Computed values

[HSE] AlTa5 in Cmmm, orthorhombic: DOS near EF (about ±0.2 eV) = 0.775 states/eV per atom, Voigt–Reuss–Hill shear modulus = 59.79 GPa, Young's modulus (Voigt–Reuss–Hill average) = 162.3 GPa, VRH Poisson's ratio = 0.357, longitudinal sound velocity vl (polycrystalline) = 4.295 km/s, polycrystalline transverse sound velocity = 2.026 km/s
[HSE] PdCaF6 in Fm-3m, cubic: computed bandgap = 4.49 eV
[GLLB-SC] Sr2TeCl2 in P-3m1, trigonal: computed Eg^dir = 5.890 eV
[HSE] cubic V3Si, +0.8% [111] uniaxial strain: mean atomic volume = 12.7 Å^3/atom; vs measured: unstrained V3Si (Pm-3n): volume 13.30 Å³/atom (diffraction)
[r²SCAN] AlAcLi2Te3S in Cm, monoclinic: formation energy per atom = -1.35 eV per atom
[GGA-PBEsol] Ag2Au4Ca in I4/mmm, tetragonal: formation energy per atom = -0.33 eV per atom
[GGA-PBEsol] MnLa2O2 in I4/mmm, tetragonal (remark: not the ground state): DOS near EF (about ±0.2 eV) = 0.923 states/eV per atom, near-EF spin polarization = -53.68 %, Voigt–Reuss–Hill shear modulus = 20.14 GPa, Young's modulus (Voigt–Reuss–Hill average) = 53.44 GPa, C11 = 100.7 GPa, C12 = 32.93 GPa
[MACE-MPA-0 (machine-learned potential)] K4LiI5 in R-3m: Voigt–Reuss–Hill shear modulus = 4.42 GPa, Young's modulus (Voigt–Reuss–Hill average) = 11.94 GPa, C11 = 16.82 GPa, C12 = 12.59 GPa, C13 = 9.78 GPa, C33 = 21.03 GPa